{"compound": "ordered SnS0.5Se1.5", "space_group": "P3m1", "system": "substitutional Sb impurity at the Sn site (Sb_Sn) (next to 6 Se), on 1 of 8 sublattice sites", "method": "r2SCAN meta-GGA", "remark": "doubtful: it includes the strain energy of another functional's geometry", "ΔE_sub [eV]": 0.88}
{"compound": "MgCdZn2S4", "space_group": "P3m1", "system": "(11-20) surface, 5.9 Å film", "method": "r2SCAN meta-GGA", "ionisation energy [eV]": 6.33}
{"compound": "ZrNCl", "space_group": "R-3m", "system": "substitutional O impurity at the Cl site (O_Cl), on 1 of 8 sublattice sites", "method": "PBE+D3(BJ)", "a-axis length [Å]": 3.590, "unit cell dimension c [Å]": 27.44, "average nearest-neighbor distance at the 6-coordinate dopant site [Å]": 2.398, "relative variation of the volume per atom [%]": -0.915}
{"compound": "Hf2ZrS5Te", "space_group": "P3m1", "system": "neutral interstitial H (H_i), 36-atom cell, chemical potentials of the pure elements", "method": "DFT-LDA", "remark": "doubtful: it includes the strain energy of another functional's geometry", "formation enthalpy [eV]": 0.23}
{"compound": "ZnTe", "system": "slab model of the (10-10) surface, around 11 Å in thickness", "method": "PBE+D3", "theoretical Eg^dir [eV]": 1.570}
{"compound": "(10-10)-oriented TaN surface", "space_group": "P-62m", "system": "7.5-Å-thick slab", "method": "DFT (PBE)", "remark": "doubtful: it includes the strain energy of another functional's geometry", "E_surf [J/m^2]": 2.88}
{"compound": "ordered HgS0.25Te0.75", "space_group": "Pmm2", "system": "neutral interstitial H (H_i), 32-atom cell, chemical potentials of the pure elements", "method": "PET-OMAD-S (machine-learned potential)", "formation enthalpy [eV]": 0.14}
{"compound": "BiSb3SeSTe4", "space_group": "Cm", "method": "PBE+D3(BJ)", "volume per atom [Å³/atom]": 29.7}
{"compound": "InSb", "space_group": "Cmc21", "system": "substitutional Ti impurity at the In site (Ti_In), 12.5% Ti doping, +3.6% biaxial strain in the (11-20) plane", "method": "DFT (PBE)", "a-axis length [Å]": 4.532, "b [Å]": 8.365, "unit cell dimension c [Å]": 7.946, "average nearest-neighbor distance at the 4-coordinate dopant site [Å]": 2.789, "relative variation of the volume per atom [%]": -1.335}
{"compound": "BaH2", "space_group": "Fm-3m", "system": "substitutional Sr impurity at the Ba site (Sr_Ba), on 1 of 16 sublattice sites", "method": "optB88-vdW", "theoretical max. energy gap near EF [eV]": 1.372, "theoretical highest occupied to lowest unoccupied eigenvalue gap [eV]": 1.372}
{"compound": "SnCuO2", "space_group": "P4mm", "system": "2D sheet, 2-layer", "method": "PBE+D3(BJ)", "mean distance to the closest neighbouring atom [Å]": 2.027, "geometric thickness (center to center of the outermost atoms) [Å]": 5.873, "average interlayer spacing [Å]": 4.326}
{"compound": "Ge3Sn", "space_group": "Pmn21", "method": "DFT (PBEsol)", "volume per atom [Å³/atom]": 25.6}
{"compound": "Hf2CN", "space_group": "R-3m", "system": "substitutional Zr impurity at the Hf site (Zr_Hf), on 1 of 14 sublattice sites", "method": "r2SCAN meta-GGA", "ΔE_sub [eV]": 0.15}
{"compound": "(001)-oriented Ba2ZnO3 surface", "space_group": "C2/c", "system": "18.7-Å-thick slab", "method": "HSE06@PBE", "theoretical Eg^dir [eV]": 4.002}
{"compound": "AuPdSn2", "space_group": "P-3m1", "system": "(11-20) surface, 8.4 Å film", "method": "DFT-LDA", "density of states within about 0.2 eV of the Fermi energy [states/eV per atom]": 0.534}
{"compound": "chalcopyrite CdSnAs2", "system": "substitutional Ge impurity at the Sn site (Ge_Sn), on 1 of 8 sublattice sites", "method": "r2SCAN meta-GGA", "a-axis length [Å]": 6.136, "unit cell dimension c [Å]": 11.92, "average nearest-neighbor distance at the 4-coordinate dopant site [Å]": 2.468, "relative variation of the volume per atom [%]": -1.394}
{"compound": "Co3NiSi8", "space_group": "Cmmm", "system": "neutral vacant Si site (Va_Si) (next to 2 Co and 2 Ni), periodic cell with 24 atoms", "method": "DFT (PBEsol)", "density of states within about 0.4 eV of the Fermi energy [states/eV per atom]": 0.381}
{"compound": "MoVS4", "space_group": "P-3m1", "system": "substitutional Br impurity at the S site (Br_S) (site 4 of 4), Br doping level: 12.5%", "method": "PBE+D3(BJ)", "density of states within about 0.4 eV of the Fermi energy [states/eV per atom]": 0.456, "spin polarization near the Fermi level [%]": -11.43, "cell spin magnetic moment [μ_B]": 1.322, "highest spin moment of any atom [μ_B]": 0.635}
{"compound": "(110)-oriented HInO2 surface", "space_group": "Pmn21", "system": "13.6-Å-thick slab", "method": "MACE-MPA-0 (machine-learned potential)", "E_surf [J/m^2]": 0.76}
{"compound": "ordered Ga0.2Al0.8P", "space_group": "Cm", "system": "substitutional As impurity at the P site (As_P) (site 3 of 5), on 1 of 15 sublattice sites", "method": "SevenNet-0+D3(BJ) (machine-learned potential)", "ΔE_sub [eV]": 0.29}
{"compound": "CuInP2Se6", "space_group": "P-31c", "method": "PBE+D3(BJ)", "formation energy from the elements [eV/atom]": -0.19}
{"compound": "HfPt3S3Se5", "space_group": "Pm", "system": "2D sheet, 1-layer slab", "method": "HSE06 hybrid DFT", "theoretical band-gap energy [eV]": 1.43}
{"compound": "MoSeTe", "space_group": "P63mc", "method": "PBE+D3(BJ)", "volume per atom [Å³/atom]": 21.8}
{"compound": "MnP-type PdGe", "method": "DFT (PBE)", "a-axis length [Å]": 5.876, "b [Å]": 3.558, "unit cell dimension c [Å]": 6.347, "experimental value": "a = 5.782, b = 3.481, c = 6.259 Å (diffraction, on the paper's own axes)"}
{"compound": "beta-cristobalite SiO2", "space_group": "I-42d", "method": "RPBE+D3", "theoretical band-gap energy [eV]": 6.76, "experimental value": "SiO2 (amorphous, fused silica): band gap 8.9 eV"}
{"compound": "ordered K0.5Li0.5AuS", "space_group": "Amm2", "method": "HSE06@PBE", "remark": "doubtful: the cell's symmetry or starting geometry may have kept it from a lower structure", "theoretical Eg^dir [eV]": 3.009}
{"compound": "C15 CaAl2", "space_group": "Fd-3m", "system": "neutral interstitial N (N_i), periodic cell with 24 atoms", "method": "LAK", "density of states within about 0.4 eV of the Fermi energy [states/eV per atom]": 0.404}
{"compound": "BiInI2Br4", "space_group": "P1", "system": "2D sheet, 3-layer", "method": "DFT-LDA", "theoretical Eg^dir [eV]": 1.982}
{"compound": "ordered W0.25Mo0.75S2", "space_group": "Imm2", "system": "substitutional Sb impurity at the Mo site (Sb_Mo) (site 2 of 2), on 1 of 6 sublattice sites", "method": "PBE+D3(BJ)", "a-axis length [Å]": 3.226, "b [Å]": 23.88, "unit cell dimension c [Å]": 5.588, "average nearest-neighbor distance at the 6-coordinate dopant site [Å]": 2.528, "relative variation of the volume per atom [%]": 3.639}
{"compound": "(101)-oriented ThCr2Si2-type BaCo2As2 surface", "system": "11.4-Å-thick slab", "method": "DFT (PBE)", "workfunction [eV]": 3.96}
{"compound": "Ge2Sb2Te5", "space_group": "Cm", "method": "DFT (PBEsol)", "separation of the closest pair of atoms [Å]": 2.742}
{"compound": "chalcopyrite CuAlS2", "method": "r2SCAN meta-GGA", "static dielectric constant ε0": 7.9, "experimental value": "static permittivity 7.78 (average over crystal directions)"}